Simulation summary

* La2Rh3Hg [R-3m]: r²SCAN+SOC D(E) averaged from about 0.4 eV below to about 0.4 eV above EF 0.612 states/eV per atom
* Sr3Cd2P4 [C2/m], Si_P defect (8-fold site), substitution level 1/16: r2SCAN (remark: doubtful: the moment doesn't fit the electron count, so bands are partly filled on this k-mesh) net μ_spin per cell 0.556 Bohr magnetons, largest atomic spin magnetic moment 0.107 Bohr magnetons
* CoPdPt2Se6 [R-3]: PET-OMat-S (machine-learned potential) cell volume per atom 21 A^3/atom
* CuFeSb [R3m]: SevenNet-l3i5 (machine-learned potential) compression modulus 92 GPa
* ScHfRhZn [P4mm], In_Zn defect, substitution level 1/8: r²SCAN+SOC (remark: doubtful: it includes the strain energy of another functional's geometry) substitutional energy 0.0 eV
* IrCo6 [P-6m2], Fe_Ir defect, dopant: Fe, 25%: PBEsol a 2.524 Å, cell parameter along the c axis 27.95 Å, ⟨dNN⟩ (dopant site, 12-fold coordination) 2.512 Å, per-atom volume change ΔV/V0 -1.203 %
* BaAuO2 [C2/m]: SevenNet-0 (machine-learned potential) cell volume per atom 19 A^3/atom
* AgIn4AlTe8 [P-42m], Sb_Te defect (next to 1 Ag and 2 In), substitution level 1/16: LDA substitutional energy 0.9 eV
* K3NaMo2O8 [P-3m1]: MS-PBEl computed largest spacing between adjacent energy levels near the Fermi level 5.010 eV, computed HOMO-LUMO gap 5.010 eV
* SrTiO3 (010) surface [P21/m], film thickness 3.8 Å: HSE06 ionization energy 6.2 eV [experimental value: SrTiO3 (cubic perovskite, Pm-3m): ionisation energy 7.5 eV ((001) face, photoelectron spectroscopy)]
* theta-Al2O3 [C2/m], Pb substituting for Al (4-fold site), 1 in 16: LDA net μ_spin per cell 0.960 Bohr magnetons, largest atomic spin magnetic moment 0.252 Bohr magnetons
* PrRuSi2 [P21/m]: PBEsol min. internuclear distance 2.337 Å
* Cd2OS [I-42d]: r²SCANh computed electronic band gap 1.3 eV
* ScHfIr2 (110) surface [P4/mmm], film thickness 8.8 Å: r2SCAN E_vac − EF 4.3 eV
* TiNi3Ge2 [P63/mmc], Ta_Ti defect, substitution level 1/6: HSE06 D(E) averaged from about 0.4 eV below to about 0.4 eV above EF 0.456 states/eV per atom
* pyrochlore Ca2Nb2O7, Lu_Nb defect, substitution level 1/8: BEEF-vdW (remark: doubtful: the moment doesn't fit the electron count, so bands are partly filled on this k-mesh) net μ_spin per cell 1.888 Bohr magnetons, largest atomic spin magnetic moment 0.328 Bohr magnetons
* Mn2FeGaC [P2/m], Ge_C defect, substitution level 1/6: N12 (remark: doubtful: the result may owe much to the strain of another method's geometry) D(E) averaged from about 0.4 eV below to about 0.4 eV above EF 0.926 states/eV per atom, spin polarisation near the Fermi level -28.02 %, net μ_spin per cell 35.79 Bohr magnetons, largest atomic spin magnetic moment 2.881 Bohr magnetons
* Sc6Fe3Zn3BC2 [C2/m]: SevenNet-l3i5 (machine-learned potential) cell volume per atom 16 A^3/atom
* CaHOF (010) surface [Pmn21], film thickness 11.1 Å: PBEsol γ_surf 0.4 J/m²
* Sr2MgIn2 [P4/mbm], Zn_In defect, substitution level 1/12: SevenNet-0 (machine-learned potential) substitutional energy 0.4 eV
* HfCoSi3 [Cmmm], (100) surface, 7.6 Å film: r²SCAN+rVV10 D(E) averaged from about 0.2 eV below to about 0.2 eV above EF 0.568 states/eV per atom
* AgIn2 [Fm-3m], neutral N interstitial, 24-atom cell, In-rich: optB88-vdW (remark: doubtful) E_form 1.7 eV
* AcOBr [P4/nmm]: r2SCAN E_f -3.4 eV atom⁻¹
* Sr5Ir3O12 [P-62m], Ru_Ir defect, substitution level 1/6: PBEsol (remark: doubtful: the cells may be in different spin or electronic states, so their differences needn't come from the stated change) D(E) averaged from about 0.4 eV below to about 0.4 eV above EF 0.399 states/eV per atom